Computed values

Ga1 In1 N4 Sc2 (Cmmm, No. 65), +1.2% biaxial strain in the (100) plane; PBEsol; volume: 11.3 Å³ per atom
stannite-type Cu$_2$CdSnTe$_4$; LDA; volume: 28.3 Å³ per atom
Ca2SiO4 (C2/c); MACE-MPA-0 (machine-learned potential); volume: 14.1 Å³ per atom [measured: Ca2SiO4 (P21/c): volume 14.02 Å³/atom (298 K, diffraction)]
Ti3C (Immm); r2SCAN; volume: 14.6 Å³ per atom
Ba1 Sb1 Zn2 (P4mm, No. 99); HSE06; volume: 29.7 Å³ per atom
Ge1 K1 O3 (P4mm, No. 99); HSE06; volume: 14.1 Å³ per atom
AlGa3TiO8 (Cm); PBEsol; volume: 10.9 Å³ per atom
Ca1 Ni1 Si2 (C2/m, No. 12); r2SCAN; volume: 17.4 Å³ per atom
Cs1 Li2 Rb1 Se4 Ti1 (P2, No. 3); PBEsol; volume: 28.6 Å³ per atom
Cd6 O8 Sn1 (Fm-3m, No. 225); PBEsol; volume: 13.6 Å³ per atom
B1 Pt3 (P6$_3$22, No. 182); vdW-DF-cx; volume: 13.6 Å³ per atom
β-SrGeP$_2$O$_8$, +0.5% uniaxial strain along [010]; r2SCAN; volume: 12.2 Å³ per atom [measured: unstrained SrGeP2O8 (C2/c): volume 12.17 Å³/atom (293 K, diffraction)]
Ag1 Br1 Cl3 Ga1 (P1, No. 1), -1% uniaxial strain along [100]; HSE06; volume: 33.5 Å³ per atom
Al1 Ca2 Nb1 O6 (Fm-3m, No. 225); vdW-DF-cx; volume: 11.4 Å³ per atom
α-GeTe (R3m), +1% uniaxial strain along [11-20]; PBEsol; volume: 26.3 Å³ per atom [measured: unstrained GeTe (Fm-3m): volume 27.27 Å³/atom (diffraction)]
Cu1 Lu1 Si1 (P6$_3$mc, No. 186); r2SCAN; volume: 17.1 Å³ per atom [measured: Cu1 Lu1 Si1 (P63/mmc): volume 17.33 Å³/atom (diffraction)]
Ca3Hf2O7 (I4/mmm); revPBE0; volume: 14.1 Å³ per atom
Al5 Zn1 (P-6m2, No. 187); r2SCAN; volume: 15.8 Å³ per atom
Br6 Ni1 Pt1 (R-3, No. 148); PBEsol (remark: not the ground state); volume: 23.6 Å³ per atom
B20 PtAl (P2$_1$3, No. 198), +1.6% biaxial strain in the (111) plane; r2SCAN; volume: 14.8 Å³ per atom
Br1 Cl3 Cs1 O1 Ta1 (P1, No. 1); vdW-DF3-opt1; volume: 26.3 Å³ per atom
Ag1 Sb2 Ti6 (P-62m, No. 189); optB86b-vdW; volume: 18.2 Å³ per atom
ScGa2Al2N5 (R3m); PBEsol; volume: 11.6 Å³ per atom
Ag1 Rh1 S2 (R-3m, No. 166); PET-OMat-S (machine-learned potential); volume: 19.7 Å³ per atom
C2 S1 Ta3 (P6$_3$/mmc, No. 194); LDA; volume: 12.1 Å³ per atom
As1 Li2 Mg2 P1 (P-4m2, No. 115), 2 + 2 superlattice; PBEsol; volume: 18.5 Å³ per atom
TaGaAl2 (I4/mmm); PET-OMat-S (machine-learned potential); volume: 16.0 Å³ per atom
C1 Sn2 (I-4m2, No. 119); PBEsol; volume: 21.5 Å³ per atom
rock-salt SrO, +2.25% uniaxial strain along [001]; PBEsol; volume: 17.0 Å³ per atom [measured: unstrained SrO (Fm-3m): volume 17.18 Å³/atom (diffraction)]
Ba2RhTaO6 (Fm-3m); r2SCAN; volume: 13.3 Å³ per atom
Hf1 Ir4 Ti3 Y2 (C222, No. 21); LDA; volume: 18.8 Å³ per atom
Hg7 Sn1 (Fm-3m, No. 225); rVV10; volume: 27.6 Å³ per atom